Simulation summary

Formula	Symmetry	System	Theory	Remark	Result	expt.
body-centered cubic elemental tantalum	-	-	DFT (r2SCAN)	-	mean density of states in a window of roughly ±0.2 eV centred on EF 1.256 states/eV per atom; average Fermi velocity 6.175 10⁵ m/s; Hill-averaged shear modulus GH 63.90 GPa; Hill Young's modulus EH 173.4 GPa; elastic tensor component C11 270.1 GPa; elastic tensor component C12 168.0 GPa	shear modulus = 70 GPa, Young's modulus = 190 GPa (wire, 0.08 mm diameter), C11 = 267 GPa (single crystal, 300 K), C12 = 156 GPa (single crystal, 298 K)
Pd2Si	P-62m	-	DFT (PBEsol)	-	mean density of states in a window of roughly ±0.2 eV centred on EF 0.204 states/eV per atom	-
Zr2TlC (zirconium thallium carbide)	P63/mmc	-1.5% biaxial strain parallel to (11-20)	DFT (PBEsol)	-	mean density of states in a window of roughly ±0.2 eV centred on EF 0.296 states/eV per atom; energy relative to the unstrained structure 8.024 meV atom⁻¹; mean in-plane stress (negative in compression) -4.477 GPa	-
double perovskite La2CrFeO6	R-3	-	DFT (PBE)	not the ground state	mean density of states in a window of roughly ±0.2 eV centred on EF 0.620 states/eV per atom; spin polarization near the Fermi level 11.29 %; largest single-site spin moment (m_max) 3.840 Bohr magnetons	-
TaN (tantalum(III) nitride)	P63mc	-	PBE+SOC	-	mean density of states in a window of roughly ±0.2 eV centred on EF 0.210 states/eV per atom; average Fermi velocity 3.144 10⁵ m/s	-
LaAl4	I4/mmm	-	DFT (PBE)	-	mean density of states in a window of roughly ±0.2 eV centred on EF 0.496 states/eV per atom	-
Ti2Si	R-3m	-	DFT (r2SCAN)	-	mean density of states in a window of roughly ±0.2 eV centred on EF 0.487 states/eV per atom; average Fermi velocity 2.276 10⁵ m/s	-
In2NSb	Cm	ε_[100] = -3.6%, uniaxial	DFT (PBEsol)	doubtful: the average over energy may be far from the value at the Fermi level itself, and can even change the other way	mean density of states in a window of roughly ±0.2 eV centred on EF 0.183 states/eV per atom	-
NiAgIr2	P4mm	-	DFT (PBEsol)	-	mean density of states in a window of roughly ±0.2 eV centred on EF 1.029 states/eV per atom; average Fermi velocity 3.079 10⁵ m/s	-
GaP	P-6m2	-	DFT (PBE)	-	mean density of states in a window of roughly ±0.2 eV centred on EF 0.402 states/eV per atom; average Fermi velocity 10.31 10⁵ m/s; Hill-averaged shear modulus GH 26.58 GPa; Hill Young's modulus EH 70.64 GPa; relative energy vs. the sphalerite-type polymorph 523.1 meV atom⁻¹; ν (Hill average) 0.329	GaP (F-43m): shear modulus = 55.3 GPa (isotropic average of measured elastic constants), Poisson's ratio = 0.31 (single crystal); GaP (zincblende, F-43m): Young's modulus = 142.9 GPa (isotropic polycrystal average)
W2CoPt	Pmm2	at 4 gigapascals	revTPSS	-	mean density of states in a window of roughly ±0.2 eV centred on EF 0.549 states/eV per atom; average Fermi velocity 4.614 10⁵ m/s	-
NbWS4	-	2D slab, ε_biax = +3.6% in plane	MS2	-	mean density of states in a window of roughly ±0.2 eV centred on EF 0.374 states/eV per atom	-
InAlCO	P3m1	-2.4% biaxial strain parallel to (0001)	DFT (PBEsol)	doubtful: the average over energy may be far from the value at the Fermi level itself, and can even change the other way	mean density of states in a window of roughly ±0.2 eV centred on EF 0.148 states/eV per atom	-
TiSe2 (titanium(IV) selenide)	-	2D slab	DFT (PBEsol)	-	mean density of states in a window of roughly ±0.2 eV centred on EF 0.336 states/eV per atom	-
Ni6GaSn	P-6m2	+2.4% biaxial strain in the (0001) plane	DFT (r2SCAN)	doubtful	mean density of states in a window of roughly ±0.2 eV centred on EF 0.759 states/eV per atom	-
Co2GeSi	P21/m	-	DFT (PBEsol)	-	mean density of states in a window of roughly ±0.2 eV centred on EF 0.619 states/eV per atom; spin polarization near the Fermi level -14.61 %; largest single-site spin moment (m_max) 0.272 Bohr magnetons	-
RhCuAl4	I422	-	DFT (PBE)	doubtful: the k-mesh, or the interpolation on it, may be too coarse	mean density of states in a window of roughly ±0.2 eV centred on EF 0.374 states/eV per atom	-
Ge2VSbTe5	P3m1	+1.6% equibiaxial strain in (0001), other strain components zero	revPBE	-	mean density of states in a window of roughly ±0.2 eV centred on EF 0.439 states/eV per atom; spin polarization near the Fermi level 89.12 %; largest single-site spin moment (m_max) 2.180 Bohr magnetons	-
MnFe3	Pm-3m	-	DFT (r2SCAN)	-	mean density of states in a window of roughly ±0.2 eV centred on EF 0.631 states/eV per atom; average Fermi velocity 4.196 10⁵ m/s; spin polarization near the Fermi level -53.33 %; largest single-site spin moment (m_max) 3.569 Bohr magnetons	-
ordered In0.5Ga0.5As	R-3m	-	DFT (r2SCAN)	-	mean density of states in a window of roughly ±0.2 eV centred on EF 0.556 states/eV per atom; average Fermi velocity 7.437 10⁵ m/s	-
Al2NP	P4/mmm	-	DFT (LDA)	-	mean density of states in a window of roughly ±0.2 eV centred on EF 0.142 states/eV per atom	-
MoTe2	-	sheet, -0.75% uniaxial strain in its plane, at right angles to a shortest lattice vector	DFT (LDA)	doubtful	mean density of states in a window of roughly ±0.2 eV centred on EF 0.180 states/eV per atom	-
TiS2 (titanium disulphide)	P-3m1	uniaxial [11-20] strain of +2.25%, laterally clamped	GFN1-xTB (tight binding)	doubtful: it relaxed to a cell whose proportions differ from the given one's by over 8%	mean density of states in a window of roughly ±0.2 eV centred on EF 0.378 states/eV per atom; average Fermi velocity 0.980 10⁵ m/s; energy relative to the unstrained structure 3.461 meV atom⁻¹; stress along the uniaxial loading direction (positive for tension) 2.450 GPa	-
Pt2Pd2GeSi3	Pm	at 10 gigapascals	DFT (PBEsol)	-	mean density of states in a window of roughly ±0.2 eV centred on EF 0.230 states/eV per atom	-
CrPtS4	P2/m	+3% biaxial strain parallel to (100)	vdW-DF-cx	-	mean density of states in a window of roughly ±0.2 eV centred on EF 0.419 states/eV per atom; spin polarization near the Fermi level 31.24 %; largest single-site spin moment (m_max) 2.816 Bohr magnetons	-
Mg6GaSb	Pmm2	-	DFT (LDA)	-	mean density of states in a window of roughly ±0.2 eV centred on EF 0.411 states/eV per atom	-
ReO3 (rhenium(VI) oxide)	P6322	+3% biaxial strain parallel to (0001)	DFT (PBE)	-	mean density of states in a window of roughly ±0.2 eV centred on EF 0.217 states/eV per atom; energy relative to the unstrained structure 19.62 meV atom⁻¹; mean in-plane stress (negative in compression) 8.977 GPa	-
WGeTi	C2/m	-	BLYP	-	mean density of states in a window of roughly ±0.2 eV centred on EF 0.417 states/eV per atom	-
Pd2GeSi	P21/m	+0.75% biaxial strain in the (010) plane	DFT (r2SCAN)	-	mean density of states in a window of roughly ±0.2 eV centred on EF 0.250 states/eV per atom	-
InBP2	P-3m1	-	DFT (LDA)	-	mean density of states in a window of roughly ±0.2 eV centred on EF 0.233 states/eV per atom	-
PbZnSiS4	R3m	-0.5% biaxial strain parallel to (0001)	PBE+D3(BJ)	-	mean density of states in a window of roughly ±0.2 eV centred on EF 0.248 states/eV per atom; energy relative to the unstrained structure 0.473 meV atom⁻¹; mean in-plane stress (negative in compression) -0.602 GPa	-
BaSrRu2O6	Imm2	+2% equibiaxial strain in (001), other strain components zero	WC	-	mean density of states in a window of roughly ±0.2 eV centred on EF 0.470 states/eV per atom; spin polarization near the Fermi level -15.94 %; largest single-site spin moment (m_max) 1.143 Bohr magnetons	-